With r2SCAN+rVV10, we obtain for tetragonal BiLi3S3 in P4/nmm a cell volume per atom of 19.5 Å3/atom.
In the lab, ZrP (Fm-3m) shows a volume of 18.30 Å³/atom (diffraction). Calculations on ZrP in Fm-3m with DFT (r2SCAN) yield a cell volume per atom of 18.5 Å3/atom.
With r2SCAN+rVV10, we obtain for BiTeIO6 in P21 a cell volume per atom of 14.8 Å3/atom.
With DFT (r2SCAN), we obtain for Mg2RhH7 in Fm-3m a cell volume per atom of 7.2 Å3/atom.
Calculations on monoclinic HfGeAs2Te6 in Cm with r2SCAN+rVV10 yield a cell volume per atom of 30.1 Å3/atom.
Calculations on tetragonal NbCs2OF5 in I4mm with DFT (r2SCAN) yield a cell volume per atom of 21.6 Å3/atom.
With DFT (r2SCAN), we obtain for monoclinic Ir4RhFe in C2/m a cell volume per atom of 13.8 Å3/atom.
Calculations on cubic CuHf in Pm-3m with DFT (r2SCAN) yield a cell volume per atom of 16.6 Å3/atom.
As measured, TaO(PO4) (P21/c) has a volume of 14.08 Å³/atom (diffraction). With DFT (r2SCAN), we obtain for tetragonal tantalum oxide phosphate in P-4m2 a cell volume per atom of 11.7 Å3/atom.
With DFT (r2SCAN), we obtain for orthorhombic Pb2Na2O5 in Cmcm a cell volume per atom of 13.7 Å3/atom.
Experiment gives InBF4 (Pnma) a volume of 16.09 Å³/atom (diffraction). With r2SCAN+rVV10, we obtain for tetragonal indium(I) tetrafluoroborate in P4/nmm a cell volume per atom of 14.6 Å3/atom.
With DFT (r2SCAN), we obtain for trigonal Zr2Cu2Te5 in P-3m1 (non-spin-polarized) a cell volume per atom of 28.5 Å3/atom.
In the lab, UO3 (Pm-3m) shows a volume of 18.06 Å³/atom (diffraction). Calculations on cubic uranic oxide in Pm-3m with r2SCAN+rVV10 yield a cell volume per atom of 17.6 Å3/atom.
Calculations on NaYTiO4 in Pnma with DFT (r2SCAN) yield a cell volume per atom of 11.6 Å3/atom.
With DFT (r2SCAN), we obtain for scheelite-type samarium orthoarsenate a cell volume per atom of 12.3 Å3/atom.
Calculations on monoclinic Bi6NiBr in C2/m (non-spin-polarized) with r2SCAN+rVV10 yield a cell volume per atom of 31.2 Å3/atom.
Calculations on orthorhombic RaTeI in Pnma with r2SCAN+rVV10 yield a cell volume per atom of 41.5 Å3/atom.
With DFT (r2SCAN), we obtain for cubic InNi4Y in F-43m a cell volume per atom of 14.2 Å3/atom.
Calculations on trigonal VTiSiC in P-3m1 with DFT (r2SCAN) yield a cell volume per atom of 12.0 Å3/atom.
With r2SCAN+rVV10, we obtain for AcTaO4 in I41/a a cell volume per atom of 15.1 Å3/atom.
With DFT (r2SCAN), we obtain for orthorhombic Hf3HF11 in Iba2 a cell volume per atom of 12.3 Å3/atom.
With DFT (r2SCAN), we obtain for orthorhombic TlVO5Se in Pna21 a cell volume per atom of 15.3 Å3/atom.
Calculations on trigonal Ba9V2O24P4 in P-3m1 with DFT (r2SCAN) yield a cell volume per atom of 15.1 Å3/atom.
Calculations on tetragonal CaRbSb in P4/nmm with DFT (r2SCAN) yield a cell volume per atom of 41.1 Å3/atom.
With DFT (r2SCAN), we obtain for Sc2PtAu in Fm-3m a cell volume per atom of 18.5 Å3/atom.
With DFT (r2SCAN), we obtain for tetragonal ZrO5C4 in P4/m a cell volume per atom of 14.8 Å3/atom.
With DFT (r2SCAN), we obtain for monoclinic Cr3Rb2Se4 in Cm a cell volume per atom of 28.4 Å3/atom.
With DFT (r2SCAN), we obtain for trigonal CoFeRbH6 in P3m1 (non-spin-polarized) a cell volume per atom of 14.5 Å3/atom.
With DFT (r2SCAN), we obtain for orthorhombic Ni3Cs2S4 in Fmmm a cell volume per atom of 24.5 Å3/atom.
With DFT (r2SCAN), we obtain for cubic PdMg2Sb in F-43m a cell volume per atom of 19.6 Å3/atom.
When AgCrSe2 (R3m) is measured, the volume is 20.74 Å³/atom (300 K, diffraction). With DFT (r2SCAN), we obtain for rhombohedral silver chromium diselenide in R-3m a cell volume per atom of 19.9 Å3/atom.
Calculations on trigonal PtTeSe in P3m1 with r2SCAN+rVV10 yield a cell volume per atom of 22.6 Å3/atom.